DFT results

Formula; Space group; System; Functional; Remark; Result; measured
3R-AgInO2; -; +1.2% shear strain between [11-20] and [0001]; GGA-PBEsol; doubtful: the gap is so narrow that the bands may be inverted; mh* (harmonic average over directions) 1.109 m0; -
AlInCl6; C2/c; -; HSE06+D3(BJ); -; computed lowest direct band-gap energy E_dir 5.223 eV; -
PdCuAuIn; Pmmm; at 4.5 GPa; GGA-PBEsol; -; "average DOS within approximately ±0.2 eV of the Fermi level 0.347 states/eV per atom; average band velocity magnitude at EF 7.864 10⁵ m/s"; -
Ca2WSeO8; P2/c; +2.25% uniaxial strain along [100]; HSE; -; "longest O bond length in the first coordination shell 1.788 Å; average transverse strain -0.695 %"; -
Ta2Co3NiSi6; R3m; -; MACE-MPA-0 (machine-learned potential); -; lowest zone-center optical phonon frequency (negative if imaginary) 63.43 cm^-1; -
chalcopyrite ZnSiAs2; I-42d; +3.6% uniaxial strain along [001], other dimensions held; PET-MAD-S 1.6 (machine-learned potential); -; "total energy per atom referenced to zero strain 9.052 meV atom⁻¹; uniaxial stress (+ tensile, − compressive) 3.698 GPa"; -
Sc3Au2Zn4; C2/m; -; HSE; -; computed band gap Eg 0.0 eV; -
C14H4S12; P21; -0.8% uniaxial strain along [100]; PET-MAD-S 1.6+D3(BJ) (machine-learned potential); -; "total energy per atom referenced to zero strain 0.050 meV atom⁻¹; uniaxial stress (+ tensile, − compressive) -0.154 GPa"; -
GaAsS4; I-4; -; HSE; without LO-TO splitting; highest Γ-point phonon frequency 423 cm^-1; -
PtCo5Al6; Cmmm; at 8 GPa; r²SCAN; -; "average DOS within approximately ±0.4 eV of the Fermi level 0.354 states/eV per atom; electron spin polarization in an energy window around EF 49.36 %; maximum spin magnetic moment on a single atom 0.648 μB"; -
BaTiAs2O8; P-3; -; MACE-MPA-0 (machine-learned potential); -; enthalpy of formation -2.2 eV atom⁻¹; -
Ca2CdTe3; Immm; -; mTASK; -; mh* (harmonic average over directions) 0.434 m0; -
tetragonal BaTiO3; -; -; GGA-PBEsol; without LO-TO splitting; highest Γ-point phonon frequency 520 cm^-1; highest zone-centre phonon = 519 cm⁻¹ (polycrystal, Raman)
K2Ba2SbBi; P4mm; -; CAM-B3LYP; -; computed lowest direct band-gap energy E_dir 3.426 eV; -
Ir2NiCu2Al5; Cm; -1.5% biaxial strain in the (010) plane; r²SCAN; -; computed band gap Eg 0.0 eV; -
Ca4TeSF4; Cmmm; +2.4% uniaxial strain along [010], other dimensions held; HSE; -; "energy at which optical absorption first reaches 10 per micrometre 3.985 eV; R(589 nm) 12.65 %; refractive index n (λ = 589 nm) 2.104; optical constant k at λ = 589 nm 0.000; refractive index n (λ = 193 nm) 2.110; optical constant k at λ = 193 nm 1.851"; -
Ni9ZnIn2; P4/mmm; -; r²SCAN; -; magnetic moment per atom 0.3 μB/atom; -
Mn8Cr; I4/mmm; on the lattice of V8Cr; PBEsol+DMFT; -; "maximum long-time d-shell magnetic moment in the paramagnetic phase 2.559 μB; largest instantaneous d-shell magnetic moment 3.067 μB"; -
Pb2Mg6Se4Te3S; Fmm2; -; r²SCAN; -; volume 31 Å^3/atom; -
LaTiAl2O6; P-3m1; -; MACE-MPA-0 (machine-learned potential); -; bulk modulus B0 153 GPa; -
BaPb2Sc4O9; R-3m; -; mBEEF; -; me* 0.38 m0; -
Ba3La4O9; R3; -; GGA-PBEsol; -; volume 19 Å^3/atom; -
ZrTiVS6; Cm; on the lattice of ZrTiVSe6; r²SCAN; -; magnetic moment per atom 0.1 μB/atom; -
Ca4WSnO8; P4/mmm; -; r²SCAN; -; enthalpy of formation -2.6 eV atom⁻¹; -